Simulation summary

BeGeN2 in Pna21; hybrid DFT (HSE06); computed Eg (direct) 5.10 eV; density 4.99 g/cm^3; E_hull (compound itself excluded from the hull) -150 meV atom⁻¹ [expt.: BeGeN2 (Pmc21): band gap = 4.9 eV (powder, diffuse reflectance)]
PbMgF4 in Cmc21; PBE0; computed Eg (direct) 7.18 eV; density 6.16 g/cm^3; E_hull (compound itself excluded from the hull) 14 meV atom⁻¹
InNbO4 in P2/c; hybrid DFT (HSE06); computed Eg (direct) 5.02 eV; computed E_gap with SO coupling 4.86 eV; density 6.26 g/cm^3; E_hull (compound itself excluded from the hull) -42 meV atom⁻¹
Cs2MnSnTe4 in Fddd; hybrid DFT (HSE06); computed Eg (direct) 1.67 eV